DFT results

When ReNF<sub>4</sub> (I4, #79) is calculated with r2SCAN+rVV10, the D<sub>calc</sub> is 5.72 g cm⁻³ and the E<sub>coh</sub> is 4.58 eV atom⁻¹.
When orthorhombic SnSe (Pnma, #62) is calculated with DD-RSH-CAM with spin-orbit coupling, the theoretical bandgap energy is 0.7 eV. In experiments on SnSe (Pnma), the band gap is 0.9 eV (approximate).
When CuMnRhO4 (Imma) is calculated with r2SCAN meta-GGA, the magnetic moment per atom is 0.4 μB/atom. As measured, CuMnRhO4 (spinel, Fd-3m) has a saturation moment per atom of 0.336 μB (4.2 K).
When HfCuSi<sub>2</sub> (P4/nmm, #129) is calculated with r2SCAN meta-GGA, the magnetic moment per atom is 0.0 μB/atom.
We ran r2SCAN meta-GGA on KLaMg4As4 (C2/c) and found that its volume is 25 Å3/atom.
We ran r2SCAN+rVV10 on AlSbO<sub>3</sub> (Pcca, #54) and found that its magnetic moment per atom is 0.0 μB/atom.
We ran r2SCAN meta-GGA on Ba<sub>4</sub>NBr<sub>4</sub>F (I222, #23) and found that its magnetic moment per atom is 0.0 μB/atom.
When KPdVF<sub>6</sub> (R3, #146) is calculated with r2SCAN+U, the E<sub>form</sub> is -2.6 eV atom⁻¹.
When MnF<sub>4</sub> (I4<sub>1</sub>/a, #88) is calculated with HSE06 hybrid DFT, the theoretical bandgap energy is 4.3 eV.
When Na<sub>2</sub>Fe<sub>11</sub>O<sub>17</sub> (R-3m, #166) is calculated with r2SCAN+U, the magnetic moment per atom is 0.0 μB/atom.
When BaAgF<sub>4</sub> (I4/mcm, #140) is calculated with r2SCAN meta-GGA, the theoretical lowest direct bandgap is 1.42 eV.
We ran DFT (PBE) on K<sub>2</sub>BaTiSe<sub>4</sub> (Fddd, #70) and found that its magnetic moment per atom is 0.0 μB/atom.
We ran r2SCAN meta-GGA on Ba<sub>4</sub>ZrV<sub>3</sub>O<sub>12</sub> (P4mm, #99) and found that its volume is 13 Å3/atom.
When kesterite Cu<sub>2</sub>MgSnS<sub>4</sub> is calculated with HSE06 hybrid DFT, the theoretical bandgap energy is 1.5 eV. As measured, Cu2MgSnS4 (I-4) has a band gap of 1.55 eV (film, optical absorption).
When KMnBr<sub>2</sub>Cl<sub>2</sub> (R-3, #148) is calculated with DFT (PBE), the theoretical bandgap energy is 1.1 eV.
When CrRuBr<sub>6</sub> (P2/m, #10) is calculated with r2SCAN+U+rVV10, the magnetic moment per atom is 0.0 μB/atom.
When Cs<sub>2</sub>Sr<sub>2</sub>(O<sub>2</sub>)<sub>3</sub> (P6<sub>3</sub>/m, #176) is calculated with HSE06 hybrid DFT, the theoretical bandgap energy is 3.7 eV.
We ran DFT (PBEsol) on YPtGe (Imm2, #44) and found that its D<sub>calc</sub> is 10.38 g cm⁻³ and its DOS(E<sub>F</sub>) is 0.64 per eV per atom.
We ran r2SCAN meta-GGA on Ce<sub>3</sub>ThO<sub>8</sub> (Cmmm, #65) and found that its E<sub>form</sub> is -3.8 eV atom⁻¹.
When Co8Pt (I4/mmm) is calculated with r2SCAN meta-GGA, the D<sub>calc</sub> is 10.74 g cm⁻³, the ΔE vs. competing phases is 35 meV/atom, the E<sub>coh</sub> is 4.85 eV atom⁻¹ and the DOS(E<sub>F</sub>) is 0.71 per eV per atom.
When CrVTeBr<sub>3</sub> (Pmm2, #25) is calculated with r2SCAN+U+rVV10, the volume is 27 Å3/atom.
When BeC<sub>2</sub>N<sub>4</sub>H<sub>2</sub> (I-4, #82) is calculated with DFT (PBE), the magnetic moment per atom is 0.0 μB/atom.
We ran r2SCAN meta-GGA on HgCd4 (P-3m1) and found that its magnetic moment per atom is 0.0 μB/atom.
When V<sub>6</sub>GeSb (Pm-3, #200) is calculated with r2SCAN meta-GGA, the E<sub>form</sub> is -0.3 eV atom⁻¹.